SevenNet-0 (machine-learned potential) gives L10 GaTi (space group P4/mmm, tetragonal) ((001) in-plane biaxial strain of +2.4%) (remark: without LO-TO splitting) a top optical phonon of 196 cm-1.
Experimentally, unstrained S (orthorhombic (rhombic), Fddd) has a highest zone-centre phonon of 473 cm⁻¹ (polycrystal, 300 K, Raman-active Ag internal mode, Raman scattering). PBE+D4 predicts that S (space group P3121, trigonal) ((11-20) in-plane biaxial strain of +1.6%) (remark: without LO-TO splitting) has a top optical phonon of 455 cm-1.
PET-OMat-S (machine-learned potential) gives β′-AgZn (space group Pm-3m) (remark: without LO-TO splitting) a top optical phonon of 144 cm-1.
In experiments on GaSe (P63/mmc), the highest zone-centre phonon is 306.4 cm⁻¹ (hexagonal layered (beta), single crystal, Raman scattering). LDA gives beta-GaSe (space group P63/mmc, hexagonal) (remark: without LO-TO splitting) a top optical phonon of 317 cm-1.
PBEsol predicts that O4ScTa (space group Pc, monoclinic) (remark: without LO-TO splitting) has a top optical phonon of 792 cm-1.
GFN1-xTB (tight binding) gives C3Si7 (space group Imm2, orthorhombic) (remark: doubtful: it relaxed to a cell whose proportions differ from the given one's by over 8%; without LO-TO splitting) a top optical phonon of 615 cm-1.
MACE-MPA-0 (machine-learned potential) predicts that NbO6Sr2Ti (space group I4/m, tetragonal) (remark: without LO-TO splitting) has a top optical phonon of 704 cm-1.
PBEsol gives Sn2CSi (space group P-4m2) (remark: without LO-TO splitting) a top optical phonon of 489 cm-1.
PBE gives HfNiSi (space group F-43m, cubic) (-2.25% biaxial (001) strain at constant perpendicular cell length) (remark: without LO-TO splitting) a top optical phonon of 329 cm-1.
PBE predicts that CdTe3Zn2 (space group P3m1, trigonal) (-2% strain applied along the [1-100] axis) (remark: without LO-TO splitting) has a top optical phonon of 177 cm-1.
MACE-MPA-0 (machine-learned potential) gives K2TaBiO6 (space group P4/mmm) (remark: without LO-TO splitting) a top optical phonon of 690 cm-1.
SevenNet-l3i5 (machine-learned potential) predicts that Ca2LaO6Ru (space group R-3, rhombohedral) (remark: without LO-TO splitting) has a top optical phonon of 659 cm-1.
PBEsol gives ordered Hg0.5Zn0.5S (space group P3m1, trigonal) ((10-10) in-plane biaxial strain of -1%) (remark: without LO-TO splitting) a top optical phonon of 331 cm-1.
MACE-MPA-0 (machine-learned potential) gives C2O6Sn (space group C2, monoclinic) (remark: without LO-TO splitting) a top optical phonon of 1037 cm-1.
PBE+D3(BJ) predicts that ordered W0.25Mo0.75Se2 (space group P-6m2, hexagonal) (+0.5% strain applied along the [1-100] axis) (remark: without LO-TO splitting) has a top optical phonon of 349 cm-1.
PBEsol predicts that D03 AlFe3 (P = 5 GPa) (remark: without LO-TO splitting) has a top optical phonon of 383 cm-1.
MACE-MPA-0+D3(BJ) (machine-learned potential) predicts that AlCuO6Ti2 (space group R3, rhombohedral) (uniaxial strain ∥ [1-100]: -3%, transverse dimensions constant) (remark: without LO-TO splitting) has a top optical phonon of 731 cm-1.
PBEsol gives ordered AlP0.5As0.25Sb0.25 (space group Pmm2, orthorhombic) (P = 4 GPa) (remark: without LO-TO splitting) a top optical phonon of 431 cm-1.
AM05 predicts that CdKSb (space group P4/nmm, tetragonal) (+0.75% strain applied along the [110] axis) (remark: without LO-TO splitting) has a top optical phonon of 142 cm-1.
In the lab, unstrained Te (crystalline tellurium, P3121) shows a highest zone-centre phonon of 142 cm⁻¹ (Raman scattering). PBEsol+D3(BJ) predicts that trigonal Te ((11-20) in-plane biaxial strain of +1.5%) (remark: without LO-TO splitting) has a top optical phonon of 127 cm-1.
AM05 predicts that rock-salt TiN (space group Fm-3m) (-1.5% biaxial strain in the (001) plane) (remark: without LO-TO splitting) has a top optical phonon of 581 cm-1.
PBEsol predicts that Sr2CaF6 (space group Immm) (at 10 GPa) (remark: without LO-TO splitting) has a top optical phonon of 398 cm-1.
PBEsol gives MoNbRu2 (space group P4/mmm, tetragonal) ((100) in-plane biaxial strain of +0.75%) (remark: without LO-TO splitting) a top optical phonon of 207 cm-1.
LDA gives ordered Zn0.5Hg0.5S0.5Te0.5 (space group Pmm2, orthorhombic) ([100], [001] shear strain component = +1.5%) (remark: without LO-TO splitting) a top optical phonon of 257 cm-1.